Simulation summary

formula; symmetry; system; functional; remark; result; expt.
orthorhombic ZrTaSiGe; Pmm2; (010) in-plane biaxial strain of +0.5%; DFT (PBEsol); -; "unit-cell edge length a 3.743 Å; b-axis lattice constant 7.604 Å; lattice parameter c 4.797 Å; calculated density 9.070 g/cm^3; mean nearest-neighbour (NN) spacing 2.652 Å; minimum distance from Zr to its nearest neighbors 2.708 Å"; -
WZ indium arsenide; -; (0001) in-plane biaxial strain of -2%; DFT (PBE); -; atomic volume 28.8 Å^3/atom; unstrained InAs (F-43m): volume = 27.79 Å³/atom (diffraction)
orthorhombic TaW; Cmmm; uniaxial strain ε = +1.5% along [100]; PET-OMAD-S (machine-learned potential); without LO-TO splitting; highest optical phonon frequency at Γ 193 1/cm; -
trigonal CdHgZnTe3; P3m1; -; Stillinger-Weber (force field); -; "G_Hill 17.92 GPa; Young's modulus (Voigt–Reuss–Hill average) 47.63 GPa; elastic constant C11 76.80 GPa; elastic constant C12 35.66 GPa; elastic constant C13 30.83 GPa; elastic constant C33 70.64 GPa"; -
monoclinic PbMgSe2; Cm; -; mBJ; -; theoretical electronic band gap 1.18 eV; -
cubic SiSn; Pm-3m; -; DFT-LDA; doubtful; average DOS within approximately ±0.2 eV of the Fermi level 0.519 states/eV per atom; -
trigonal SnSi7C4Ge4; P3m1; +1.6% biaxial strain in (0001), no Poisson relaxation; DFT (PBEsol); -; "mean nearest-neighbour (NN) spacing 2.080 Å; minimum distance from Ge to its nearest neighbors 2.293 Å; longest Ge bond length in the first coordination shell 2.401 Å"; -
8H-SiC; P63mc; -1.5% biaxial strain in the (10-10) plane; DFT (PBEsol); -; electron band mass 0.37 m0; unstrained SiC (α, P63mc): electron mass = 0.6 m_e (averaged effective mass)
CrSe2O6; P21/c; -; PET-OMat-S (machine-learned potential); -; "G_Hill 20.85 GPa; Young's modulus (Voigt–Reuss–Hill average) 50.84 GPa; isotropic Poisson ratio (VRH) 0.219; vL (polycrystal) 3.960 km/s; aggregate shear-wave velocity VS 2.375 km/s; ΘD (elastic) 315.3 K"; -
monoclinic HfGe2SiO8; Pm; (001) in-plane biaxial strain of -0.8%; DFT (PBEsol); -; "longest Hf bond length in the first coordination shell 2.102 Å; relative change in the (001) interplanar spacing 0.874 %"; -
trigonal Sc2InGaO6; P-3m1; -; DFT-LDA; -; atomic volume 11.9 Å^3/atom; -
tetragonal Si3C; P-4m2; (001) in-plane biaxial strain of +3.6%; r2SCAN meta-GGA; -; "unit-cell edge length a 3.551 Å; lattice parameter c 4.887 Å; calculated density 2.594 g/cm^3; mean nearest-neighbour (NN) spacing 2.101 Å; minimum distance from Si to its nearest neighbors 2.039 Å; longest Si bond length in the first coordination shell 2.287 Å"; -
monoclinic HfZr2TiN4; P2/m; -; PET-OMAD-S (machine-learned potential); -; "G_Hill 137.0 GPa; Young's modulus (Voigt–Reuss–Hill average) 346.9 GPa; isotropic Poisson ratio (VRH) 0.266; vL (polycrystal) 7.029 km/s; aggregate shear-wave velocity VS 3.969 km/s; ΘD (elastic) 589.3 K"; -
Ba2SnGeS4; -; sheet; DFT-LDA; doubtful; EA 2.52 eV; -
cubic vanadium nitride; Fm-3m; fixed NbN cell; MS2; -; "average band velocity magnitude at EF 1.863 10⁵ m/s; near-EF spin polarization 87.76 %; largest on-site spin moment 1.779 μB"; -
tetragonal Fe5Pt3Ni2; P4/mmm; at 2.5 gigapascals; DFT (PBEsol); -; atomic volume 12.3 Å^3/atom; -
cubic BaSrHf2O6; Fm-3m; +1% biaxial strain in (111), no Poisson relaxation; DFT (PBEsol); -; theoretical min. direct gap 3.413 eV; -
tetragonal PbTiO2Se; P4mm; -; DFT (PBEsol); -; ΘD (elastic) 292.6 K; -
orthorhombic TiHf2Si6; C222; fixed TiTa2Si6 cell; DFT-LDA; -; average DOS within approximately ±0.2 eV of the Fermi level 0.363 states/eV per atom; -
tetragonal Bi3TiAl2O9; P4/mmm; -; DFT-LDA; -; atomic volume 10.9 Å^3/atom; -
trigonal Co5Ni2Cu; P3m1; -; EAM (force field); -; bulk elastic modulus 168 GPa; -
tetragonal Li6HgO4; P42/nmc; -; DFT (PBE); -; atomic volume 10.4 Å^3/atom; -
epsilon-Fe2N-type ditungsten carbide; -; -; PET-OMat-S (machine-learned potential); -; atomic volume 12.7 Å^3/atom; -
tetragonal LaVN2; P4/mmm; -; PET-OMat-S (machine-learned potential); "not the ground state; without LO-TO splitting"; highest optical phonon frequency at Γ 533 1/cm; -
monoclinic LaTa3O9; C2/m; uniaxial strain ε = +1% along [010]; rev-vdW-DF2; doubtful; hole effective mass (harmonic mean over directions) 1.587 m0; -
monoclinic V5P4Br4; Cm; (001) in-plane biaxial strain of +1%; MACE-MPA-0 (machine-learned potential); -; "strain energy 0.695 meV/atom; average of the two in-plane principal stresses (tension taken as positive) 0.552 GPa"; -
orthorhombic V3ReS8; Pmm2; -; PBE+D3(BJ); -; E_form -0.97 eV atom⁻¹; -
tetragonal barium oxide; P4/nmm; fixed PbO cell; vdW-DF-cx; -; theoretical min. direct gap 2.576 eV; unstrained BaO (NaCl type, Fm-3m): smallest direct gap = 3.98 eV (single crystal, 2 K, direct gap at X point)
tetragonal yttrium tantalate; P-4m2; -; DFT (PBEsol); -; "unit-cell edge length a 3.553 Å; lattice parameter c 5.339 Å; calculated density 8.225 g/cm^3; mean nearest-neighbour (NN) spacing 2.094 Å"; YTaO4 (phase not stated): density = 7.5 g/cm³ (Nb-activated phosphor)
monoclinic AlZrTaC3; C2/c; -; SevenNet-0 (machine-learned potential); -; atomic volume 11.5 Å^3/atom; -
CuC2N2S2; -; sheet; MACE-MPA-0 (machine-learned potential); -; E_form 0.16 eV atom⁻¹; -
rhombohedral CaSnSe2; R-3m; (11-20) in-plane biaxial strain of +0.75%; DFT (PBE); -; "hole effective mass (harmonic mean over directions) 0.276 m0; strain energy 0.837 meV/atom; average of the two in-plane principal stresses (tension taken as positive) 0.677 GPa"; -